First-principles data

| Compound | Symmetry | System | expt. | Method | Result |
|---|---|---|---|---|---|
| ordered BaSe0.25Te0.75 | Pmmm | - | - | HSE06+SOC | calculated widest DOS gap near the Fermi level EF 2.102 eV; calculated E_LUMO − E_HOMO 2.102 eV |
| ordered LiCl0.5Br0.5 | P-4m2 | neutral vacant bromine site, supercell of 32 atoms | - | HSE | calculated widest DOS gap near the Fermi level EF 3.963 eV; calculated E_LUMO − E_HOMO 1.355 eV; total magnetization of the cell 1 Bohr magnetons; largest on-site spin moment 0.013 Bohr magnetons |
| H6IrMgNa | F-43m | - | - | LC-ωPBE | calculated widest DOS gap near the Fermi level EF 9.844 eV; calculated E_LUMO − E_HOMO 9.844 eV |
| RbAlS2 | Ama2 | neutral S-on-Al antisite, 48-atom cell | - | HSE | calculated widest DOS gap near the Fermi level EF 2.185 eV; calculated E_LUMO − E_HOMO 1.270 eV; total magnetization of the cell 1 Bohr magnetons; largest on-site spin moment 0.292 Bohr magnetons |
| BaFeO6Te | P312 | neutral vacant oxygen site, supercell of 27 atoms | - | HSE | calculated widest DOS gap near the Fermi level EF 2.336 eV; calculated E_LUMO − E_HOMO 2.336 eV; total magnetization of the cell 14 Bohr magnetons; largest on-site spin moment 4.127 Bohr magnetons |
| CdRb2SnTe4 | I-42m | neutral fluorine interstitial, supercell of 32 atoms | - | HSE | calculated widest DOS gap near the Fermi level EF 1.592 eV; calculated E_LUMO − E_HOMO 0.000 eV |
| ordered CdS0.4Se0.6 | I-4m2 | neutral vacant cadmium site (next to 4 Se), supercell of 30 atoms | - | vdW-DF-cx | calculated widest DOS gap near the Fermi level EF 0.758 eV; calculated E_LUMO − E_HOMO 0.000 eV |
| zincblende InSb | F-43m | titanium substitutional on indium, substitution level 1/16 | undoped InSb (sphalerite, F-43m): band gap = 0.17 eV (300 K, direct) | r²SCAN | calculated widest DOS gap near the Fermi level EF 0.320 eV; calculated E_LUMO − E_HOMO 0.000 eV |
| Hf2S10Sn3 | P-3m1 | neutral vacant hafnium site, supercell of 45 atoms | - | rev-vdW-DF2 | calculated widest DOS gap near the Fermi level EF 0.777 eV; calculated E_LUMO − E_HOMO 0.777 eV |
| Bi3GaO6 | P21/c | S substituting for O (site 2 of 3), 1 in 24 | - | HSE | calculated widest DOS gap near the Fermi level EF 2.930 eV; calculated E_LUMO − E_HOMO 2.930 eV |
| LiNbO3-type LiO3Ta | - | gold substitutional on tantalum, substitution level 1/14 | undoped LiO3Ta (R3c): band gap = 4.8 eV (powder, UV-vis diffuse reflectance) | revM11 | calculated widest DOS gap near the Fermi level EF 9.095 eV; calculated E_LUMO − E_HOMO 9.095 eV |
| GaAl3N2P2 | P3m1 | B substituting for Ga, 1 in 4 | - | HISS | calculated widest DOS gap near the Fermi level EF 1.160 eV; calculated E_LUMO − E_HOMO 1.160 eV |